Computed values

- Sn6S5Se in Amm2: HSE06 calculated band gap 0.35 eV
- ruthenium (Ru): EAM (force field) elastic constant C44 199.8 GPa, Poisson's ratio (Hill average) 0.316, longitudinal speed of sound in a polycrystal 7.610 km/s, transverse speed of sound in a polycrystal 3.946 km/s, elastic Debye temperature 551.1 K [measured: C44 = 189.1 GPa, Poisson's ratio = 0.251 (hcp), longitudinal speed of sound = 6530 m/s, transverse speed of sound = 3740 m/s (hcp), Debye temperature = 580 K (A3)]